First-principles data

Al2GaAs3 [P3m1, no. 156], (11-20)-oriented surface, 4.0 Å film by SCAN => computed lowest direct bandgap 2.212 eV
rock-salt PbSe, (110)-oriented surface, 13.1 Å film by HSE06@PBE => computed lowest direct bandgap 1.166 eV; vs experimental value: bulk PbSe (rocksalt, Fm-3m): smallest direct gap 0.29 eV (300 K)
CsInTe3 [P21/c], (010) surface, 13.3 Å film by LDA => computed lowest direct bandgap 1.095 eV
BeZnO2 [P3m1, no. 156], (11-20)-oriented surface, 5.9 Å film by HSE06@PBE => computed lowest direct bandgap 4.319 eV
In6Se5S [Cm, no. 8], two-dimensional (2D) nanosheet, 2 layers by HSE06@PBE => computed lowest direct bandgap 1.731 eV
In2PAs [P3m1, no. 156] by HSE06@PBE => computed lowest direct bandgap 0.748 eV
Li2LuBiS4 [C2/m, no. 12], (010)-oriented surface, 3.8 Å film by GGA-PBEsol => computed lowest direct bandgap 2.943 eV
anatase-type ZrO2 [I4_1/amd, no. 141], (110)-oriented surface, 5.7 Å film by GGA-PBEsol => computed lowest direct bandgap 3.923 eV; vs experimental value: bulk ZrO2 (monoclinic, P21/c): smallest direct gap 5.3 eV (electron energy loss spectroscopy)
Ge [P43212], (001) surface, 7.0 Å film, hydrogen-capped by HSE06@PBE => computed lowest direct bandgap 2.220 eV
monoclinic InTaO4 by GGA-PBEsol => computed lowest direct bandgap 3.803 eV
GeS [R3m, no. 160] by HSE06@PBE => computed lowest direct bandgap 0.324 eV; vs experimental value: GeS (Pnma): smallest direct gap 1.6 eV (single crystal, room-temperature absorption)
PbCdSeTe [R3m], (11-20) surface, 8.7 Å film by HSE06@PBE => computed lowest direct bandgap 2.385 eV